Simulation summary

LiCdSb (P63/mmc) by r2SCAN meta-GGA => calculated VBM–CBM gap 0.00 eV
CrMn3P4 (Pm) by r2SCAN meta-GGA => calculated VBM–CBM gap 0.00 eV
TiSb12O20 (I23) by HSE06 hybrid DFT => calculated VBM–CBM gap 3.41 eV
Zn3MnS4 (P3m1) by HSE06 hybrid DFT => calculated VBM–CBM gap 3.40 eV
Ti3MnB4 (Pm) by r2SCAN meta-GGA => calculated VBM–CBM gap 0.00 eV
Nd2Hf3O8Cl2 (Pbcn) by r2SCAN+rVV10 (remark: 4f levels left out) => calculated VBM–CBM gap 5.23 eV
Nd5Co2O12 (C2/m) by HSE06 hybrid DFT (remark: 4f levels left out) => calculated VBM–CBM gap 1.94 eV
Cs4Co3F10 (Cmce) by HSE06 hybrid DFT => calculated VBM–CBM gap 4.98 eV
WZ InP by HSE06 hybrid DFT => calculated VBM–CBM gap 1.48 eV [experimental value: InP (P63mc): band gap = 1.42 eV (nanostructure, 300 K, photoluminescence)]
Pb3Ga3TaSi2O14 (P321) by HSE06 hybrid DFT => calculated VBM–CBM gap 4.37 eV
NaIrF5 (C2/c) by HSE06 hybrid DFT => calculated VBM–CBM gap 2.36 eV
Sr2V3O9 (Cc) by HSE06 hybrid DFT => calculated VBM–CBM gap 3.22 eV
zincblende BePo by r2SCAN+rVV10 => calculated VBM–CBM gap 1.88 eV
Li2AgF6 (P42/mnm) by HSE06 hybrid DFT => calculated VBM–CBM gap 2.35 eV
Pb3Ti2O7 (I4/mmm) by G0W0 with spin-orbit coupling => calculated VBM–CBM gap 2.83 eV
K3AuSn4 (Pmmn) by HSE06 hybrid DFT => calculated VBM–CBM gap 0.83 eV
beta-CdP2 (P43212) by HSE06 hybrid DFT => calculated VBM–CBM gap 2.14 eV [experimental value: band gap = 2.02 eV (single crystal, 293 K)]
Os2Sn3 (P-4c2) by HSE06 hybrid DFT => calculated VBM–CBM gap 0.60 eV
NaAcS2 (R-3m) by HSE06 hybrid DFT => calculated VBM–CBM gap 3.60 eV
TaWO5 (P-1) by evGW0 => calculated VBM–CBM gap 1.38 eV
BaInF5 (C2/c) by HSE06 hybrid DFT => calculated VBM–CBM gap 6.73 eV
V3O7(OH) (P21/m) by HSE06 hybrid DFT => calculated VBM–CBM gap 3.38 eV
Rb2GeTe4 (P21/c) by HSEsol => calculated VBM–CBM gap 1.93 eV
CoO2 (I4/m) by HSE06 hybrid DFT => calculated VBM–CBM gap 1.79 eV